Computed values

r2SCANh predicts that Li2MnCrO4 (C2/m) has a r²SCANh bandgap Eg of 2.06 eV and an Eg,dir − Eg (r2SCANh) of 0.02 eV.
r2SCANh gives Cu2FeGeS4 (I-42m) a r²SCANh bandgap Eg of 1.65 eV and an Eg,dir − Eg (r2SCANh) of 0.33 eV.
r2SCANh predicts that CsNbI3 (P-6m2) has a r²SCANh bandgap Eg of 2.20 eV and an Eg,dir − Eg (r2SCANh) of 0.22 eV.
r2SCANh predicts that Rb2FeO3 (C2/c) has a r²SCANh bandgap Eg of 1.87 eV and an Eg,dir − Eg (r2SCANh) of 0.02 eV.
r2SCANh predicts that Rb3FeO4 (Fmm2) has a r²SCANh bandgap Eg of 2.00 eV and an Eg,dir − Eg (r2SCANh) of 0.00 eV.
r2SCANh gives MnFeO2 (C2/m) a r²SCANh bandgap Eg of 1.58 eV and an Eg,dir − Eg (r2SCANh) of 0.04 eV.
r2SCANh predicts that magnesium chromite (Fd-3m) has a r²SCANh bandgap Eg of 4.18 eV and an Eg,dir − Eg (r2SCANh) of 0.00 eV. In the lab, MgCr2O4 (Fd-3m) shows an optical gap of 1.95 eV (nanostructure, diffuse reflectance).
r2SCANh predicts that monazite lanthanum chromate(V) has a r²SCANh bandgap Eg of 1.53 eV and an Eg,dir − Eg (r2SCANh) of 0.08 eV.
r2SCANh predicts that Cu5Fe3S6Cl2 (I-43m) has a r²SCANh bandgap Eg of 1.45 eV and an Eg,dir − Eg (r2SCANh) of 0.00 eV.
r2SCANh gives AlCrO3 (R-3) a r²SCANh bandgap Eg of 4.75 eV and an Eg,dir − Eg (r2SCANh) of 0.06 eV.
r2SCANh predicts that CoMoCl6 (P1) has a r²SCANh bandgap Eg of 1.05 eV and an Eg,dir − Eg (r2SCANh) of 0.00 eV.
r2SCANh gives YAuTe2 (Pnnm) a r²SCANh bandgap Eg of 1.67 eV.